With PBE0, we obtain for LiBiTi₂O₆ [P4mm] a mean atomic volume of 12.8 Å³ per atom.

Calculations on Ca4Au2AsP [P2/m] with HISS yield a mean atomic volume of 28.0 Å³ per atom.

Calculations on TaVSi2As2 [P4mm] with r2SCAN+SOC yield a mean atomic volume of 15.2 Å³ per atom.

Calculations on ordered Cd₀.₂Hg₀.₂Zn₀.₆S₀.₆Te₀.₄ [Cm] with PBEsol yield a mean atomic volume of 24.5 Å³ per atom.

With PET-OMat-S+D3(BJ) (machine-learned potential), we obtain for rocksalt calcia [Fm3̄m] (ε_[110] = +3%, uniaxial) a mean atomic volume of 14.0 Å³ per atom. Measurements on unstrained CaO (Fm-3m) find a volume of 13.92 Å³/atom (300 K, diffraction).

Calculations on Lu₄Ir₂AgAuC₂ [I4/mmm] with r²SCAN yield a mean atomic volume of 18.0 Å³ per atom.

With r²SCAN, we obtain for CuAl₃Sb₂Te₂ [P4̄m2] a mean atomic volume of 28.4 Å³ per atom.

With PBEsol, we obtain for RhGeO4 [Cmmm] (-1% uniaxial strain along [010]) a mean atomic volume of 9.8 Å³ per atom.

With HSE06, we obtain for Ag₇Sn [Fm3̄m] ((111) plane strained biaxially by +0.5%) a mean atomic volume of 18.4 Å³ per atom.

With PET-OMAD-S (machine-learned potential), we obtain for Mg₆SSe₂Te₃ [Pm] ((100) plane strained biaxially by -2.4%) a mean atomic volume of 28.1 Å³ per atom.

Calculations on B3PAsSb [Cm] (+0.8% uniaxial strain along [100]) with PBEsol yield a mean atomic volume of 14.2 Å³ per atom.

Calculations on Zr2NiAg [Fm-3m] with OFR2 yield a mean atomic volume of 17.9 Å³ per atom.

Calculations on TiPt₂Se₆ [P3̄m1] with rVV10 yield a mean atomic volume of 22.4 Å³ per atom.

With SevenNet-l3i5 (machine-learned potential), we obtain for CdSbP [I2₁2₁2₁] a mean atomic volume of 27.6 Å³ per atom.

Calculations on ZrHfGeS₆ [P3m1] with rVV10 yield a mean atomic volume of 22.0 Å³ per atom.

With rSCAN, we obtain for Zr₂As₂S [I4/mmm] a mean atomic volume of 32.6 Å³ per atom.

With r²SCAN, we obtain for NbPd₂Al [P4/mmm] a mean atomic volume of 15.1 Å³ per atom.

With r²SCAN, we obtain for SrHf2Pt2 [I4/mmm] a mean atomic volume of 23.4 Å³ per atom.

With LDA, we obtain for TiMnRhGe [F4̄3m] ((001) plane strained biaxially by -1.6%) a mean atomic volume of 12.3 Å³ per atom.

Calculations on La₂AuGe [Fm3̄m] with MS2 yield a mean atomic volume of 26.1 Å³ per atom.

Calculations on GeSiC [Imm2] (ε_[100] = -1.5%, uniaxial) with r²SCAN yield a mean atomic volume of 14.1 Å³ per atom.

With r²SCAN, we obtain for PdNi₃Ge₂ [P4mm] a mean atomic volume of 12.9 Å³ per atom.

With MACE-MPA-0 (machine-learned potential), we obtain for Mg₂La₃ScZr₂O₂ [Fmmm] a mean atomic volume of 22.5 Å³ per atom.

Calculations on RuPtNiAl₃ [P4mm] with r²SCAN yield a mean atomic volume of 13.1 Å³ per atom.

With Stillinger-Weber (force field), we obtain for ordered CdS₀.₂₅Se₀.₂₅Te₀.₅ [P3m1] a mean atomic volume of 29.9 Å³ per atom.

Calculations on ordered In₀.₂Ga₀.₆Al₀.₂N [R3m] with r²SCAN yield a mean atomic volume of 12.0 Å³ per atom.

Calculations on ordered Ga₀.₂Al₀.₈N [R3m] with GAM yield a mean atomic volume of 10.9 Å³ per atom.

Calculations on Mg6Ga2N [Fm-3m] with r2SCAN+D3(BJ) yield a mean atomic volume of 17.0 Å³ per atom.

With r2SCAN+D3(BJ), we obtain for ordered AlSBr₀.₅I₀.₅ [Pmm2] a mean atomic volume of 24.3 Å³ per atom.

With PET-OMat-S (machine-learned potential), we obtain for Ga₇N₂P₄As [R3m] a mean atomic volume of 18.6 Å³ per atom.

With SCAN, we obtain for BaPb₃Se₄ [Cmmm] a mean atomic volume of 31.0 Å³ per atom.

With PBEsol, we obtain for Zn₃SnTe₄ [I4̄2m] a mean atomic volume of 31.6 Å³ per atom.